Mn2O3(OH) (Pmn21) by r2SCAN+U -> largest atomic moment 3.17 μB, magnetisation 1.25 T, size of the spin polarisation at Fermi level 100 %, lead of parallel spins over the best other order 39 meV per magnetic atom
Ba₂SnP₄ (I4̄2d) by r2SCAN meta-GGA -> volume 29.3 Å³ per atom
K₃Na₃As₂ (Pn3̄m) by HSE06 hybrid DFT -> theoretical band gap 1.09 eV
Cs₄Ni₃RhO₈ (Amm2) by r2SCAN meta-GGA -> volume 22.4 Å³ per atom
CmBO₃ (Pna2₁) by r2SCAN+rVV10 -> density 8.95 g/cm³, cohesive energy 6.98 eV/atom
C₃N (R3̄m) by r2SCAN meta-GGA -> volume 8.7 Å³ per atom
RbLiHfF₆ (F4̄3m) by GGA-PBE -> density 4.33 g/cm³, energy above competing phases 29 meV/atom, cohesive energy 5.15 eV/atom
Ra₂BaUO₆ (P1) by r2SCAN meta-GGA -> volume 21.1 Å³ per atom
K₂NaBF₆ (Fm3̄m) by GW (G₀W₀@r2SCAN) -> theoretical band gap 12.03 eV
CsRuBr6 (R-3m) by r2SCAN+rVV10 -> formation energy -0.75 eV per atom
UAsS (P4/nmm) by r2SCAN meta-GGA (remark: the magnetic order is undecided) -> magnetic moment 0.90 μB per atom; vs measured: saturation moment per atom = 0.39 μB (4.2 K, spontaneous moment from easy-axis magnetisation)
K2MoTe4 (I-42m) by GGA-PBE -> theoretical band gap 0.16 eV
V4AlC3 MAX phase (P63/mmc) by r2SCAN meta-GGA -> magnetic moment 0.00 μB per atom
CaCrF₅ (C2/c) by r2SCAN+rVV10 -> volume 13.9 Å³ per atom; vs measured: volume = 14.11 Å³/atom (diffraction)
hexagonal GeSb4Te7 (P-3m1) by HSE06 hybrid DFT -> theoretical band gap 0.40 eV; vs measured: GeSb4Te7 (amorphous): optical gap = 0.5 eV (film, optical transmission)
Ti₆FeSb₂ (P6̄2m) by GGA-PBE -> volume 17.5 Å³ per atom